First-principles data

ThSi2-type uranium disilicide / PBE / lattice constant a 3.907 Å / lattice constant c 14.198 Å; vs measured: a = 3.98 Å (X-ray diffraction)
red bronze KMo3O9 [C2/m], on the r2SCAN structure / DD-RSH-CAM with spin-orbit coupling / calculated least direct gap 1.35 eV
CsCl-type thallium bromide / MS2 (remark: without LO-TO splitting) / top optical phonon 38 cm-1; vs measured: zone-centre TO phonon = 43 cm⁻¹ (table mostly at 300 K)
CaC2-type barium carbide / r2SCAN+rVV10 / volume 22.8 Å³/atom
CsErZnSe3 [Cmcm, No. 63] / vdW-DF3-opt2 / lattice constant a 4.099 Å / lattice constant b 15.734 Å / lattice constant c 10.785 Å; vs measured: a = 4.117, b = 15.816, c = 10.857 Å (153 K, diffraction, on the paper's own axes)
MoPt2-type VPt2 / BLYP / lattice constant a 2.790 Å / lattice constant b 3.857 Å / lattice constant c 8.631 Å; vs measured: a = 2.73, b = 3.8, c = 8.323 Å (diffraction, on the paper's own axes)
stephanite (Ag5SbS4) / vdW-DF2 / volume 25.2 Å³/atom; vs measured: volume = 21.06 Å³/atom (diffraction)
CdCl2 [R-3m] / r2SCAN-L / volume 25.8 Å³/atom; vs measured: volume = 24.94 Å³/atom (diffraction)
BiSbTeSe2 [R3m, No. 160] / r2SCAN+rVV10, corrected for spin-orbit coupling / energy of formation -0.27 eV/atom
samarium scandate [Pnma, No. 62] / vdW-DF3-opt2 / isotropic shear modulus 86.7 GPa / isotropic Young's modulus 223 GPa / isotropic Poisson's ratio 0.285 / elastic constant C11 304 GPa / elastic constant C12 118 GPa / elastic constant C13 130 GPa
matlockite-type lanthanum oxychloride, with r2SCAN cell and atomic positions / DD-r2SCANH with spin-orbit coupling / calculated band gap 6.67 eV
alpha-zinc molybdate / r²SCAN / static permittivity 8.5; vs measured: static permittivity = 8.67 (ceramic, microwave frequency)
RuO2 [P42/mnm] / vdW-DF-cx (remark: the same as without the splitting, since it is a metal in vdW-DF-cx) / highest phonon at Γ with LO-TO splitting 713 cm⁻¹
alpha-calcium tetraborate / HSE06 / lattice constant a 7.865 Å / lattice constant b 9.855 Å / lattice constant c 14.427 Å / cell angle β 120.88 degrees
PbBrF [P4/nmm] / SCAN / energy of formation -1.77 eV/atom
KEuPSe4 [P21/m, No. 11] / PBE / energy of formation -0.99 eV/atom
hexagonal LaBr3 [P63/m] / LDA / lattice constant a 7.793 Å / lattice constant c 4.418 Å; vs measured: a = 7.971, c = 4.522 Å
BaFe12O19 [P63/mmc] / r2SCAN0 / calculated band gap 4.13 eV
monoclinic gallium(III) sulfide / PBE / lattice constant a 11.436 Å / lattice constant b 6.551 Å / lattice constant c 7.126 Å / cell angle β 121.09 degrees; vs measured: a = 11.117, b = 6.404, c = 7.03 Å (powder, X-ray diffraction, on the paper's own axes)
vanadium aluminum carbide MAX phase [P63/mmc, No. 194] / r2SCANh / elastic constant C33 353 GPa / elastic constant C44 161 GPa / elastic constant C66 134 GPa
K2AgVS4 [Fddd, No. 70] / LAK / lattice constant a 5.943 Å / lattice constant b 13.054 Å / lattice constant c 22.008 Å; vs measured: a = 5.807, b = 12.939, c = 22.296 Å (diffraction, on the paper's own axes)
stannite copper zinc germanium selenide / B3LYP / energy of formation -0.50 eV/atom
MoSi2-type Hf2Cu [I4/mmm] / AM05 / energy of formation -0.15 eV/atom
marcasite-type osmium diphosphide / LAK / lattice constant a 5.110 Å / lattice constant b 5.933 Å / lattice constant c 2.969 Å; vs measured: a = 5.084, b = 5.874, c = 2.904 Å (single crystal, 120 K, single-crystal X-ray diffraction, on the paper's own axes)